Zr6SnPb (P-6m2) (1 + 1 superlattice) was studied in PET-OMat-S (machine-learned potential), where its cell volume per atom equals 22.6 Å³/atom.

Within optB88-vdW, Zr2Cu2SiGeP2 (P-4m2) (1 + 1 superlattice) is found to have a N(E) within ~0.4 eV of EF of 0.189 states/eV per atom.

monoclinic Tl2Al2P2SbAs (Pm) (periodic 2/2 multilayer) was studied in PET-OMat-S+D3(BJ) (machine-learned potential), where its Hill shear modulus equals 26.56 GPa, its isotropic Young's modulus in the Voigt–Reuss–Hill (VRH) scheme equals 68.90 GPa, its isotropic Poisson ratio (VRH) equals 0.297, its longitudinal sound speed in the polycrystalline material equals 4.034 km/s, its S-wave velocity of the polycrystalline material equals 2.168 km/s and its Debye temperature (elastic) equals 241.7 K.

tetragonal CaCoAuSi2 (I-4m2) was studied in r²SCAN, where its magnetic moment equals 0.28 μ_B/atom.

Within PBEsol, rhombohedral Hf2Sc2IrNi2Zn (R-3m) (periodic 2/2 multilayer) is found to have a N(E) within ~0.4 eV of EF of 0.739 states/eV per atom.

tetragonal BSiGeAs (P-4) (periodic 2/2 multilayer) was studied in PET-MAD-S 1.6 (machine-learned potential), where its Debye temperature (elastic) equals 496.1 K.

cubic AlSe (Fm-3m) was studied in r²SCAN, where its K0 equals 69 GPa.

tetragonal Mn2CoRhZn4 (P4/mmm) (periodic 1/1 multilayer) was studied in PBEsol, where its formation energy from the elements equals -0.08 eV per atom.

hexagonal LaCmBr3Cl3 (P-6) (periodic 1/1 multilayer) was studied in PBEsol (remark: doubtful), where its electron effective mass equals 8.67 mₑ.

Within PET-OMat-S (machine-learned potential), Y4AlGaSn4 (Pmmm) (1 + 1 superlattice) is found to have a Hill shear modulus of 29.72 GPa, an isotropic Young's modulus in the Voigt–Reuss–Hill (VRH) scheme of 76.95 GPa, an isotropic Poisson ratio (VRH) of 0.295, a longitudinal sound speed in the polycrystalline material of 4.130 km/s, a S-wave velocity of the polycrystalline material of 2.229 km/s and a Debye temperature (elastic) of 250.9 K.

Within HSE06, CoNi3S4 (P-43m) (remark: doubtful) is found to have a magnetic moment of 0.14 μ_B/atom.

Within HSE06, tetragonal TaZrInAl (P4mm) is found to have a calculated VBM–CBM gap of 0.00 eV.

Within MACE-MPA-0+D3(BJ) (machine-learned potential), triclinic YLuNb2O8 (P-1) (periodic 2/2 multilayer) is found to have a cell volume per atom of 12.2 Å³/atom.

In experiments on AlN (P63mc), the volume is 10.43 Å³/atom (diffraction). wurtzite AlN was studied in r2SCAN+D4, where its cell volume per atom equals 10.3 Å³/atom.

orthorhombic Ti2ZnO (Cmcm) was studied in r²SCAN, where its cell volume per atom equals 12.5 Å³/atom.

Within r2SCAN+D3(BJ), an ultrathin sheet of Ni3GeTe2 (180°-twisted bilayer, Te-on-Ge stacking) is found to have a calculated VBM–CBM gap of 0.00 eV.

Within PET-OMat-S (machine-learned potential), rhombohedral Ca2La2Zn2Al (R-3m) (periodic 2/2 multilayer) is found to have a formation energy from the elements of -0.16 eV per atom.

orthorhombic Hf2Zr4Pt3Rh3 (Pmmn) (periodic 2/2 multilayer) was studied in r²SCAN, where its cell volume per atom equals 18.4 Å³/atom.

CeAuGe (P63mc) was studied in HSE06, where its magnetic moment equals 0.34 μ_B/atom.

Within PBEsol+DMFT, monoclinic MnGaB (C2/m) is found to have a long-time d-shell moment in the paramagnet (maximum over sites) of 0.257 μ_B, a maximum instantaneous local moment of a d shell of 1.908 μ_B and a quasiparticle mass renormalization of 1.384.

Within BEEF-vdW, cubic ordered Zr0.5Ti0.5Ir3 (Fm-3m) (periodic 1/1 multilayer) is found to have a calculated VBM–CBM gap of 0.00 eV.

Within HSE06, tetragonal CaLaTeSe (P4/mmm) (periodic 1/1 multilayer) is found to have a N(E) within ~0.4 eV of EF of 0.306 states/eV per atom.

Within PET-OMat-S (machine-learned potential), tetragonal CrNi3 (P4/mmm) is found to have a Hill shear modulus of 90.01 GPa, an isotropic Young's modulus in the Voigt–Reuss–Hill (VRH) scheme of 236.0 GPa, a C11 of 378.6 GPa, a C12 of 87.71 GPa, a C13 of 162.0 GPa and a C33 of 293.6 GPa.

In the lab, Cu2GeSe3 (Cc) shows a volume of 21.48 Å³/atom (293 K, diffraction). Within PBEsol, monoclinic Cu2GeSe3 (Cc) is found to have a cell volume per atom of 21.3 Å³/atom.

Within MACE-MPA-0 (machine-learned potential), TiVB2 (P21/c) (2 + 2 superlattice) is found to have a cell volume per atom of 9.7 Å³/atom.

Experimentally, CuInS2 (I-42d) has a formation enthalpy of -222 kJ/mol (give or take 0.034, from 902 to 1,110 K, by Knudsen-cell mass spectrometry). chalcopyrite CuInS2 was studied in N12, where its formation energy from the elements equals -0.44 eV per atom.

Experimentally, PbO (P4/nmm) has a band gap of 1.94 eV (300 K, optical absorption). orthorhombic PbO (Pmn2_1) was studied in HSE06, where its calculated VBM–CBM gap equals 2.55 eV.

monoclinic AgAuCu4 (C2/m) (periodic 2/2 multilayer) was studied in PBEsol, where its calculated VBM–CBM gap equals 0.00 eV.

1T-HfS2 (P-3m1) was studied in rVV10, where its hole effective mass (harmonic mean over directions) equals 0.708 mₑ.

Within r²SCAN, orthorhombic Ti2Fe3Pt3 (Pmmm) (remark: doubtful: it includes the strain energy of another functional's geometry) is found to have a formation energy from the elements of -0.58 eV per atom.

Within PET-OMat-S+D3(BJ) (machine-learned potential), rhombohedral Cs2LuScTe4 (R-3m) (periodic 2/2 multilayer) is found to have a formation energy from the elements of -1.30 eV per atom.

Within SevenNet-l3i5 (machine-learned potential), tetragonal LaMnGa (P4/nmm) is found to have a C44 of 14.95 GPa, a maximum phonon frequency at Γ (simulation cell) of 198.3 cm^-1, an isotropic Poisson ratio (VRH) of 0.362, a longitudinal sound speed in the polycrystalline material of 3.068 km/s, a S-wave velocity of the polycrystalline material of 1.425 km/s and a Debye temperature (elastic) of 168.6 K.